DFT results

r2SCAN meta-GGA run on tetragonal Pb4CI4 (I4/mmm) finished: calculated band gap Eg = 0.00 eV
DFT-LDA run on monoclinic PtWSe4 (P2/m) finished: DOS within ~0.2 eV of EF = 0.538 states/eV per atom
MACE-MPA-0 (machine-learned potential) run on Sc6InSnC2 (Fm-3m), -1% uniaxial strain along [110] finished: mean atomic volume = 18.5 Å3/atom
HSE06@PBE run on Sn2SbPCl2, isolated sheet, on the lattice of Sn2AsPCl2 finished: calculated lowest direct bandgap = 1.541 eV
DFT (PBE) run on cubic MgZnIn4O8 (F-43m), at 9 GPa finished: mean atomic volume = 12.4 Å3/atom
r2SCAN meta-GGA run on monoclinic Ba2BiSbO6 finished: total-energy difference E − E_Fm-3m = -7.82 meV per atom
DFT (PBEsol) run on monoclinic HfMoO5 (Pm), +0.75% biaxial strain in the (001) plane (remark: doubtful) finished: CBM effective mass = 0.88 mₑ
DFT (PBEsol) run on Cd5Ga3 (Pmmm), on the lattice of In5Ga3 finished: DOS within ~0.2 eV of EF = 0.397 states/eV per atom
GFN1-xTB (tight binding) run on cubic Si4Ge3C (P-43m), -1.5% uniaxial strain along [111], other dimensions held finished: Fermi-level density of states = 0.104 states/eV per atom, energy difference ΔE with respect to the unstrained lattice = 2.515 meV per atom, uniaxial tensile stress (negative in compression) = -2.736 GPa
DFT (PBEsol) run on orthorhombic SrHfO3 (Cmcm) finished: total-energy difference E − E_Pnma = 5.01 meV per atom
DFT (PBEsol) run on tetragonal W5B2Si (I4/mcm) finished: formation energy per atom = -0.32 eV/atom
DFT (PBEsol) run on Au2O3 (Fdd2), +2.4% uniaxial strain along [001], other dimensions held finished: avg. NN distance rNN = 1.981 Å, minimum first-shell distance around Au = 1.961 Å, longest center-to-vertex distance in the Au coordination polyhedron = 2.072 Å
WC run on rhombohedral YAlO3 (R-3c), at 4 GPa (remark: doubtful: it includes the strain energy of another functional's geometry) finished: enthalpy relative to the R32 phase = -254.5 meV per atom
vdW-DF2 run on alpha-Zr (P63/mmc) finished: mean atomic volume = 24.6 Å3/atom; vs experimental value: volume = 23.28 Å³/atom (diffraction)
DFT (PBE) run on AlVO4 (I-4m2), +0.5% biaxial strain in the (100) plane finished: energy difference ΔE with respect to the unstrained lattice = 0.396 meV per atom, average in-plane stress (σxx + σyy)/2 (tensile > 0) = 1.573 GPa
DFT (PBE) run on GaAlP2 (P-4m2), on the lattice of GaAlAs2 finished: avg. NN distance rNN = 2.483 Å, mean bond length between the P site and its 4 nearest neighbours = 2.486 Å
WC run on tetragonal Mn6PbGaC2 (P4/mmm) finished: DOS within ~0.2 eV of EF = 0.861 states/eV per atom, spin polarization near EF = -25.81 %, largest local spin magnetic moment μ_spin = 2.565 Bohr magnetons
DFT-LDA run on tetragonal HfTiN2 (P4/mmm) finished: formation energy per atom = -2.17 eV/atom
DFT (PBEsol) run on AuCu3-type ThSn3 finished: longitudinal wave velocity of the polycrystalline aggregate = 3.641 km s⁻¹, speed of sound (shear waves, polycrystal) = 1.933 km s⁻¹, Debye temperature derived from elastic moduli = 217.6 K
DFT (PBE) run on orthorhombic FeSb2 (Pnnm) (remark: doubtful) finished: DOS within ~0.2 eV of EF = 0.372 states/eV per atom
r2SCAN meta-GGA run on Sr2NbTiO6 (I4/m) finished: calculated band gap Eg = 0.00 eV
DFT (PBEsol) run on cubic perovskite SrTaO3 finished: mean atomic volume = 13.0 Å3/atom
DFT (PBEsol) run on tetragonal Pb2PdHgO4 (P4/mmm) finished: formation energy per atom = -0.57 eV/atom
DFT-LDA run on orthorhombic CaZrMn2Co2 (Imm2), +2% biaxial strain in the (001) plane, other dimensions held finished: DOS within ~0.2 eV of EF = 1.128 states/eV per atom, spin polarization near EF = -8.38 %, largest local spin magnetic moment μ_spin = 1.915 Bohr magnetons
DFT-LDA run on orthorhombic BaPbZr2O6 (Pmm2) finished: bulk elastic modulus = 156 GPa
PBE+D3 run on rhombohedral Li7Cu2N3 (R-3m) (remark: without LO-TO splitting) finished: highest Γ-point phonon frequency = 835 cm^-1
EAM (force field) run on orthorhombic TiW (Cmmm), +3.6% uniaxial strain along [001] finished: mean atomic volume = 17.1 Å3/atom
DFT-LDA run on trigonal NbW2MoS8 (P3m1) (remark: doubtful: it includes the strain energy of another functional's geometry) finished: formation energy per atom = -1.07 eV/atom
DFT (PBEsol) run on rhombohedral Sr2HgB2O6 (R-3m) finished: CBM effective mass = 0.38 mₑ
DFT (PBE) run on tetragonal SnF4 (I4/mmm) finished: calculated band gap Eg = 3.19 eV
DFT (PBE) run on zinc-blende InSb (F-43m) finished: mean atomic volume = 36.5 Å3/atom; vs experimental value: volume = 33.85 Å³/atom (diffraction)
PET-OMat-S (machine-learned potential) run on tetragonal HfNbCN (P4/mmm) finished: mean atomic volume = 11.7 Å3/atom